DFT results

As measured, GaN (P63mc) has a volume of 11.52 Å³/atom (diffraction).
Q: What does LAK give for gallium(III) nitride (GaN) [P6_3/mmc]?
A: The volume is 9.8 Å³/atom.

Task: estimate the EAM (force field) result for CoPtNiAl [Pmmm].
Answer: volume 13.0 Å³/atom

Q: What does MACE-MPA-0 (machine-learned potential) give for Sc2GeSnO7 [Cm]?
A: The shear modulus (Hill average) is 43.07 GPa, the Young's modulus (Hill average) is 115.1 GPa, the Poisson's ratio (Hill average) is 0.336, the longitudinal speed of sound in a polycrystal is 6.368 km/s, the transverse speed of sound in a polycrystal is 3.165 km/s and the elastic Debye temperature is 440.8 K.

Task: estimate the PBEsol result for double perovskite barium zinc tungstate (uniaxially strained by +1.2% along [110]).
Answer: density 7.740 g/cm³, mean distance to the nearest neighbour 2.132 Å, shortest distance from O to its first shell of neighbours 1.929 Å, longest distance from O to its first shell of neighbours 2.136 Å and mean transverse strain -0.348 %

Task: estimate the PBEsol result for yttrium metaborate (YB3O6) [Ibam] ((100) plane strained biaxially by +2.4%).
Answer: volume 10.0 Å³/atom

Task: estimate the r2SCAN result for ordered HgS0.5Te0.5 [R3m] (remark: without LO-TO splitting).
Answer: highest zone-center phonon frequency 235 cm-1

Q: What does PBEsol+D3(BJ) give for In4GaAlAs6 [Cm] (at 1 GPa) (remark: doubtful: the gap is so narrow that the bands may be crossed or inverted)?
A: The calculated band gap is 0.04 eV.

Q: What does LDA give for Cu2NbN2Br [P-6m2] ((10-10) plane strained biaxially by +1.5%)?
A: The calculated band gap is 0.00 eV.

Task: estimate the PET-OMat-S (machine-learned potential) result for 21R-silicon carbide [R3m] (under biaxial strain of +1.6% in the (10-10) plane, other dimensions fixed).
Answer: energy relative to the unstrained cell 8.857 meV/atom and mean in-plane stress, positive in tension 8.167 GPa

Q: What does SevenNet-0 (machine-learned potential) give for ordered ZnSe0.75Te0.25 [P3m1]?
A: The volume is 25.1 Å³/atom.

Task: estimate the PBE+D3(BJ) result for CuAlF4 [Cmmm].
Answer: volume 12.1 Å³/atom

Task: estimate the PBEsol result for ScInAl2O6 [R3].
Answer: lowest optical phonon at the zone centre (negative if imaginary) 160.7 cm⁻¹, mean electronic relative permittivity 4.123, long-wavelength refractive index (mean over directions) 2.030 and birefringence (extraordinary less ordinary index) -0.071

Task: estimate the MACE-MPA-0 (machine-learned potential) result for Ti3VO8 [C2/m] (-1.5% biaxial strain in the (100) plane).
Answer: energy relative to the unstrained cell 4.268 meV/atom and mean in-plane stress, positive in tension -4.228 GPa

Task: estimate the PBEsol result for KNbS3 [R3m].
Answer: formation energy -1.00 eV/atom

Task: estimate the PBEsol result for ordered TiSe0.5S0.5 [Pmm2].
Answer: mean Fermi velocity 2.289 10⁵ m/s

Q: What does r2SCAN give for Ta2SiGe [Pmmm]?
A: The volume is 16.1 Å³/atom.